DFT results

When ordered AlAs₀.₇₅Sb₀.₂₅ (space group P-4m2) is calculated with PET-OMAD-S (machine-learned potential), the lowest optical phonon at the zone centre (negative if imaginary) is 63.15 cm⁻¹.

When MgZn₅S₃Te₃ (space group P3m1) is calculated with HSE06@PBE, the calculated smallest direct gap is 1.302 eV.

When TlYbS₂ (space group P6₃/mmc) (cell parameters taken from CsYbS₂) is calculated with MACE-MPA-0 (machine-learned potential), the elastic constant C44 is 6.42 GPa, the Poisson's ratio (Hill average) is 0.277, the longitudinal speed of sound in a polycrystal is 1.978 km/s, the transverse speed of sound in a polycrystal is 1.099 km/s and the elastic Debye temperature is 116.1 K.

We ran HSE06 on Nb5MoC3N3 (space group P3m1) (remark: doubtful: it includes the strain energy of another functional's geometry) and found that its energy of formation is -0.75 eV per atom.

We ran optB88-vdW on SrCaPd2Sn4Si2 (space group C2) (on the lattice of SrCaPd2Ga4Si2) and found that its density of states within about 0.2 eV of the Fermi level is 0.409 states/eV per atom.

We ran PBEsol on MgCdZnSe₃ (space group Imm2) and found that its mean electron mass is 0.11 electron masses.

We ran LDA on Hf₃C₂ (space group P4/mbm) (cell parameters taken from Hf₃B₂) and found that its density of states within about 0.2 eV of the Fermi level is 0.777 states/eV per atom.

When Au₄Ag (space group I4/m) is calculated with optB88-vdW+SOC, the calculated band gap is 0.00 eV.

When NaBaTiBiO₆ (space group F-43m) (-1% (001) biaxial strain) is calculated with SCAN+rVV10, the volume is 13.0 Å³ per atom.

When KLaZrTiO6 (space group F-43m) is calculated with r²SCANh, the calculated smallest direct gap is 3.610 eV.

We ran PBEsol+SOC on MgLa4Ag2Zn (space group R-3m) (on the lattice of MgSc4Ag2Zn) and found that its density of states within about 0.2 eV of the Fermi level is 0.834 states/eV per atom.

We ran v2-sregTM on NbRu₄Ge₃ (space group Pmmm) and found that its density of states within about 0.2 eV of the Fermi level is 0.386 states/eV per atom.

We ran vdW-DF-cx on Lu₂AlNbO₇ (space group Cm) (remark: doubtful) and found that its mean electron mass is 2.56 electron masses.

We ran GAM on Si₁₃C (space group Imm2) (pressure: 5 GPa) (remark: doubtful: the gap is so narrow that the bands may be crossed or inverted) and found that its calculated band gap is 0.11 eV.

We ran r²SCAN+rVV10 on ordered Sn₀.₅Ge₀.₅S₀.₅Te₀.₅ (space group Pm) (-1.5% strain applied along the [010] axis) and found that its mean electron mass is 0.30 electron masses.

When Ce₂AsCl₂I (space group P4mm) (+3% strain along the [001] axis, no transverse cell relaxation) is calculated with PBEsol, the net moment is 0.30 μB per atom.

We ran PBEsol on Au₂CoSn (space group Fm-3m) (remark: not the ground state) and found that its lowest optical phonon at the zone centre (negative if imaginary) is 88.75 cm⁻¹.

In experiments on LuIn3 (Pm-3m), the volume is 23.59 Å³/atom (diffraction). When LuIn₃ (space group Pm-3m) is calculated with SevenNet-l3i5 (machine-learned potential), the volume is 24.5 Å³ per atom.

When Pb₃CdSSe₃ (space group Imm2) (+2% strain applied along the [100] axis) is calculated with PBEsol, the hole mass (harmonic mean over directions) is 0.237 m_e.

We ran r²SCAN-L on TaRh2B4 (space group Immm) and found that its energy of formation is -0.47 eV per atom.

We ran RPA@r²SCAN on Ta4Mo (space group R-3m) and found that its energy of formation is -0.07 eV per atom.

We ran PBEsol on WAlS4 (space group C2/m) and found that its energy of formation is -0.71 eV per atom.

We ran PET-OMat-S (machine-learned potential) on Sc₂Ru₃Co (space group R-3m) and found that its bulk modulus is 176 GPa.

We ran HISS on Ti₆Bi₂O (space group C2/m) and found that its calculated band gap is 0.00 eV.